Calculated properties

crystal  space group  system  theory  result  expt.
ScNbAl2  I4/mmm  -  r²SCAN  formation energy per atom -0.4 eV atom⁻¹  -
F4HLiMn2  I41/amd  -  r2SCAN+U  formation energy per atom -2.3 eV atom⁻¹  -
C14 Nb2Ni3Si  -  -  PBE  volumetric mass density 8.22 g cm⁻³; energy relative to the most stable decomposition products 43 meV/atom; cohesive energy of the solid 5.94 eV atom⁻¹; D(EF) 1.55 per eV per atom  -
Cu2NiO4  R3m  -  r²SCAN  formation energy per atom -0.8 eV atom⁻¹  -
Pd2Pt13Th3U2  C2/m  -  r2SCAN+rVV10  cell volume per atom 18 Å³ per atom  -
BaPbP2Se6  Pc  -  r2SCAN+rVV10  cell volume per atom 27 Å³ per atom  -
V(OH)3  Cc  -  r2SCAN+U+rVV10  formation energy per atom -1.6 eV atom⁻¹  -
ReScZn  P3m1  -  r²SCAN  formation energy per atom -0.3 eV atom⁻¹  -
Cl2EuN2Sr3  Cm  -  r²SCAN  cell volume per atom 23 Å³ per atom  -
KPb3Se4  Pm-3m  -  r²SCAN  cell volume per atom 29 Å³ per atom  -
PdSb2Ti6  P-62m  -  PBEsol  calculated VBM–CBM gap 0.0 eV  -
NNi2Rb  Fd-3m  -  r²SCAN  maximum local magnetic moment 0.83 Bohr magnetons; magnetization 0.32 T; magnitude of the spin polarisation P at the Fermi energy 100 %; energetic preference for ferromagnetism over the lowest-lying alternative ordering 30 meV per magnetic atom  -
CaO3Sc5  P-3m1  -  r²SCAN  magnetic moment 0.0 μ_B/atom  -
HLa2Pt2  Amm2  no spin  r²SCAN  calculated VBM–CBM gap 0.0 eV  -
Cr2ReO6  P42/mnm  -  r2SCAN+U  cell volume per atom 10 Å³ per atom  volume = 10.22 Å³/atom (diffraction)
KOH·2H2O  P4/nmm  -  r2SCAN+rVV10  cell volume per atom 9 Å³ per atom  -